Calculated properties

HfSSe, nanosheet
functional: GGA-PBE
calculated minimum direct band gap: 1.629 eV

Ba3SnTi2O9 in Cmmm
functional: revTPSS
calculated minimum direct band gap: 2.475 eV

MoSn2 in P6222, -1.6% biaxial strain in the (0001) plane
functional: GGA-PBEsol
calculated minimum direct band gap: 0.384 eV

FeNi3 in P4/mmm
functional: GGA-PBEsol
V/N: 10.6 Å³/atom
measured: FeNi3 (Pm-3m): volume = 11.14 Å³/atom (diffraction)

TeMoO6 in P4/mmm
functional: MACE-MPA-0 (machine-learned potential)
Hill shear modulus: 106.8 GPa
E_Hill: 263.6 GPa
elastic constant C11: 445.2 GPa
elastic constant C12: 7.66 GPa
elastic constant C13: 28.45 GPa
elastic constant C33: 471.1 GPa

4H-ZnS in P63mc, -0.75% biaxial strain in the (0001) plane
functional: HSE06
calculated bandgap: 3.22 eV
measured: unstrained ZnS (4H, P63mc): band gap = 3.85 eV

TiNiAl2 in P3m1
functional: SevenNet-l3i5 (machine-learned potential)
E_f: -0.25 eV atom⁻¹

CuScO2 in P4/mmm
functional: LDA
remark: doubtful: it includes the strain energy of another functional's geometry
E_f: -2.12 eV atom⁻¹

ScAl2BN4 in Pm
functional: GGA-PBE
ρ: 3.331 g/cm³
avg. NN distance r_NN: 1.752 Å
unit-cell parameter a: 4.921 Å
cell length b: 3.130 Å
unit-cell parameter c: 5.377 Å
angle between the a and c axes of the conventional cell: 94.06 °

Hf3Zr3TiN7 in I4mm
functional: PET-MAD-S 1.6 (machine-learned potential)
lowest zone-center optical phonon frequency (negative if imaginary): 62.76 cm⁻¹

SnCd4S4Se in R3m
functional: rev-vdW-DF2
remark: doubtful
V/N: 21.5 Å³/atom

YSc2AlN4 in I4/mmm
functional: LAK
calculated bandgap: 0.99 eV

FePtNi6 in Fm-3m
functional: GGA-PBEsol
net magnetization: 0.87 μ_B/atom

Cs2AgInF6 in Fm-3m, fixed Cs2NaInF6 cell
functional: GGA-PBEsol
lowest zone-center optical phonon frequency (negative if imaginary): 56.01 cm⁻¹
orientationally averaged electronic relative permittivity ε_r,∞: 2.810
direction-averaged n(0): 1.676
double refraction (n_e − n_o): 0.000

AlAg in C2/m
functional: GGA-PBE
shortest bond length from Ag to its first coordination sphere: 2.784 Å
maximum first-shell Ag–neighbour separation r_max: 3.017 Å

bcc Tl
functional: PET-MAD-S 1.6 (machine-learned potential)
V/N: 30.5 Å³/atom
measured: volume = 29.25 Å³/atom (diffraction)

ilmenite-type ZnSiO3 in R-3
functional: vdW-DF2
E_f: -2.36 eV atom⁻¹
measured: ZnSiO3 (phase not stated): formation enthalpy = -1262 kJ/mol

TaSnS2 in P6_3/mmc, (0001) in-plane biaxial strain of -1%
functional: GGA-PBEsol
DOS within ~0.2 eV of E_F: 0.254 states/eV per atom
strain energy E_s: 3.342 meV per atom
mean in-plane stress (negative in compression): -2.417 GPa

Au2In3Sb in R3m, (0001) in-plane biaxial strain of -0.75%
functional: GGA-PBE
remark: doubtful
strain energy E_s: 0.556 meV per atom

MnTi2PbO6 in R3
functional: r²SCAN
remark: doubtful
conduction-band effective mass: 2.03 m₀

PbSiGe2 in P3m1, P = 4.5 GPa
functional: GGA-PBE
calculated bandgap: 0.00 eV

ZnSe in F-43m, fixed ZnS cell
functional: PET-OMat-S (machine-learned potential)
Hill shear modulus: 23.88 GPa
E_Hill: 66.78 GPa
elastic constant C11: 126.8 GPa
elastic constant C12: 100.8 GPa
elastic constant C44: 35.85 GPa
Poisson's ratio (Voigt–Reuss–Hill average): 0.398
measured: unstrained ZnSe (zinc blende, F-43m): Young's modulus = 67.3 GPa, Poisson's ratio = 0.28

CaCdZn2O4 in Amm2, (010) biaxial strain, ε_∥ = +3%, ε_⊥ = 0
functional: GW (G0W0 from PBE)
calculated minimum direct band gap: 1.545 eV

tetragonal BaTiO3 in P4mm, P = 2 GPa
functional: GW (G0W0 from PBE)
calculated minimum direct band gap: 3.567 eV
measured: BaTiO3 (tetragonal, P4mm) at ambient pressure: smallest direct gap = 3.13 eV (single crystal, 298 K, from k^2 extrapolation, optical absorption edge)